Simulation summary

As measured, CdGa2O4 (Fd-3m) has a band gap of 3.5 eV (powder, diffuse reflectance). We ran HSE06@PBE on spinel CdGa2O4 (Fd-3m) and found that its computed largest energy gap near the Fermi level is 3.241 eV and its computed E_LUMO − E_HOMO is 3.241 eV.

We ran WC on an Ag-for-Mn substitution in MnS (No. 166) (1 in 14) and found that its computed largest energy gap near the Fermi level is 0.509 eV and its computed E_LUMO − E_HOMO is 0.000 eV.

Experiment gives K2CdSe2O6 (R-3m) a band gap of 4.77 eV (powder, UV-vis diffuse reflectance). When K2CdSe2O6 (No. 166) is calculated with HSE06@PBE, the computed largest energy gap near the Fermi level is 5.366 eV and the computed E_LUMO − E_HOMO is 5.366 eV.

Measurements on Ga0.25Al0.75N (alloy, wurtzite, P63mc) find a band gap of 5.25 eV (film, 300 K, deep-UV photoluminescence). We ran HSEsol on ordered Ga0.25Al0.75N (No. 111) (under -3% of biaxial strain in the (001) plane) and found that its computed largest energy gap near the Fermi level is 4.384 eV and its computed E_LUMO − E_HOMO is 4.384 eV.

Measurements on undoped SnCl2 (Pnma) find a band gap of 3.9 eV (300 K, diffuse reflectance). We ran rev-vdW-DF2 on an O-for-Cl substitution (3-fold site) in cotunnite-type SnCl2 (No. 62) (1 in 16) and found that its computed largest energy gap near the Fermi level is 2.107 eV and its computed E_LUMO − E_HOMO is 0.160 eV.

We ran LAK on a Si-for-Ga substitution in InGaSeTe (No. 187) (25% Si) and found that its computed largest energy gap near the Fermi level is 0.205 eV and its computed E_LUMO − E_HOMO is 0.000 eV.

We ran PBEsol on a neutral Au interstitial in SrAu2O4 (I41/a) (28-atom cell) (remark: doubtful: the moment doesn't fit the electron count, so bands are partly filled on this k-mesh) and found that its computed largest energy gap near the Fermi level is 1.346 eV and its computed E_LUMO − E_HOMO is 0.000 eV.

When a sheet of ordered GaTe0.5Se0.5 is calculated with PBEsol, the computed largest energy gap near the Fermi level is 1.261 eV and the computed E_LUMO − E_HOMO is 1.261 eV.

We ran PBE+D3(BJ) on Br substituting for Se (site 2 of 7) in W4SSe7 (P3m1) (1 in 21) and found that its computed largest energy gap near the Fermi level is 0.551 eV and its computed E_LUMO − E_HOMO is 0.000 eV.

In the lab, CdSnO3 (Pnma) shows a band gap of 3.0 eV (powder). We ran PBE on CdSnO3 (No. 155) and found that its computed largest energy gap near the Fermi level is 0.456 eV and its computed E_LUMO − E_HOMO is 0.456 eV.

As measured, BiCuSeO (P4/nmm) has a band gap of 0.8 eV (ZrSiCuAs type, indirect). When BiCuSeO (P4/nmm) is calculated with HSE06, the computed largest energy gap near the Fermi level is 1.105 eV and the computed E_LUMO − E_HOMO is 1.105 eV.

Experiment gives BiI (C2/m) a band gap of 0.12 eV (at 316 K, by angle-resolved photoemission, on a single crystal). When a Te-for-I substitution (site 1 of 2) in beta-BiI (No. 12) (1 in 12) is calculated with LDA, the computed largest energy gap near the Fermi level is 0.328 eV and the computed E_LUMO − E_HOMO is 0.000 eV.